When Cd₄HgS₄Te in Imm2 is calculated with PET-OMat-S (machine-learned potential), the bulk modulus is 48 GPa.
Measurements on unstrained Ba2IrO4 (K2NiF4-type layered perovskite, tetragonal, I4/mmm) find a = 4.03, c = 13.333 Å. We ran r²SCAN on Ba₂IrO₄ in I4/mmm (-1.5% strain applied along the [110] axis) and found that its lattice constant a is 3.994 Å, its lattice constant c is 13.39 Å, its density is 8.254 g/cm³, its mean distance to the nearest neighbour is 2.213 Å, its shortest distance from Ba to its first shell of neighbours is 2.688 Å and its longest distance from Ba to its first shell of neighbours is 2.857 Å.
When Rb₂AgInCl₆ in Fm-3m (in the Rb₂AgGaCl₆ lattice) is calculated with r²SCAN (remark: without LO-TO splitting), the top optical phonon is 335 cm⁻¹.
When BaAg₂SnS₄ in I222 (-2.4% strain applied along the [010] axis) is calculated with HSE06, the lowest optical phonon at the zone centre (negative if imaginary) is 33.79 cm⁻¹.
We ran r²SCAN on LuPdCuSn in F-43m (in the ScPdCuSn lattice) (remark: without LO-TO splitting) and found that its top optical phonon is 158 cm⁻¹.
We ran HSE06 on SrZnSO₅ in C2/c and found that its energy of formation is -1.5 eV per atom.
We ran optB88-vdW on W₂GeSi₃ in P4/mmm and found that its density of states within about 0.4 eV of the Fermi level is 0.164 states/eV per atom.
When ScAuO₂ in R-3m is calculated with PET-OMAD-S (machine-learned potential), the shear modulus (Hill average) is 38.85 GPa, the Young's modulus (Hill average) is 107.2 GPa, the elastic constant C11 is 204.8 GPa, the elastic constant C12 is 81.20 GPa, the elastic constant C13 is 115.5 GPa and the elastic constant C33 is 373.1 GPa.
When rutile VO₂ in P4₂/mnm (P = 4.5 GPa) is calculated with BLYP+SOC, the density of states within about 0.2 eV of the Fermi level is 0.503 states/eV per atom, the largest spin moment on one atom is 1.015 μB and the largest orbital moment on one atom, in size is 0.023 μB.
In experiments on La2TiO5 (Pnma), the volume is 15.46 Å³/atom (293 K, diffraction). We ran PBEsol on La₂TiO₅ in Cmcm and found that its volume is 16 Å³ per atom.
We ran HSE06 on CaSn2O5 in C2/c and found that its calculated smallest direct gap is 3.327 eV.
Measurements on unstrained Bi2Se2Te (R-3m) find a volume of 29.43 Å³/atom (diffraction). We ran rVV10 on skippenite (Bi₂Se₂Te) (under biaxial strain of +1.5% in the (0001) plane) and found that its volume is 32 Å³ per atom.
When In₃As₂Sb in Cmc2₁ is calculated with HSE06, the calculated band gap is 0.2 eV.
When CaPbSe₂ in Cmmm is calculated with PBEsol, the calculated band gap is 0.5 eV.
We ran r²SCAN on ScTeSe in Cm and found that its volume is 28 Å³ per atom.
As measured, TaRu (P4/mmm) has a volume of 15.79 Å³/atom (diffraction). When TaRu in P4/nmm is calculated with AM05, the volume is 16 Å³ per atom.
We ran LDA on Ca₃NBi in P6₃/mmc and found that its calculated band gap is 0.5 eV.
When Ba3PtO4 in I4/mmm is calculated with BEEF-vdW, the volume is 19 Å³ per atom.
When In₅P₄Sb in I-4 is calculated with PBEsol, the lowest optical phonon at the zone centre (negative if imaginary) is 59.78 cm⁻¹, the mean lattice thermal conductivity at 300 K is 16.19 W/(m K), the lattice thermal conductivity across the c axis at 300 K is 16.60 W/(m K), the lattice thermal conductivity along the c axis at 300 K is 15.36 W/(m K) and the mean lattice thermal conductivity at 300 K with a single isotope of each element is 16.26 W/(m K).
When RbVN2 in Fd-3m is calculated with PBEsol (remark: doubtful), the hole mass (harmonic mean over directions) is 0.254 m_e.
When K₃Br₂Cl in Cmcm is calculated with SevenNet-l3i5 (machine-learned potential), the energy of formation is -1.9 eV per atom.
When BaPdH6 in R-3m is calculated with PBEsol, the energy of formation is -0.3 eV per atom.
When Zn₂CdSe₂Te in Cmc2₁ is calculated with PBEsol, the lowest optical phonon at the zone centre (negative if imaginary) is 38.73 cm⁻¹.
When TiSe₂Cl₂ in P-1 (in the ZrSe₂Cl₂ lattice) is calculated with rVV10 (remark: without LO-TO splitting), the top optical phonon is 318 cm⁻¹.
We ran MS0 on Sr₂HfPtO₆ in C2/m and found that its energy of formation is -2.7 eV per atom.
When Heusler Co₂FeSi (under biaxial strain of +1.5% in the (001) plane) is calculated with PET-OMat-S (machine-learned potential) (remark: without LO-TO splitting), the top optical phonon is 298 cm⁻¹.
We ran MACE-MPA-0 (machine-learned potential) on Y₃Au₂Ga in P4/mmm (+0.75% strain applied along the [100] axis) and found that its lowest optical phonon at the zone centre (negative if imaginary) is 41.07 cm⁻¹.
When MnAsS₄ in C2/m is calculated with rev-vdW-DF2, the net moment is 0.3 μB per atom.
When Ta₂W₂Cu in I4/mmm is calculated with PBEsol, the volume is 16 Å³ per atom.
When TiVRu₂Si₄ in P4/mmm is calculated with r²SCAN (remark: without LO-TO splitting), the top optical phonon is 387 cm⁻¹.
When MoSe₃ in P2₁/c is calculated with optB88-vdW, the density of states within about 0.4 eV of the Fermi level is 0.443 states/eV per atom.
We ran HSE06 on YZrPt in P4/nmm (remark: without LO-TO splitting) and found that its top optical phonon is 236 cm⁻¹.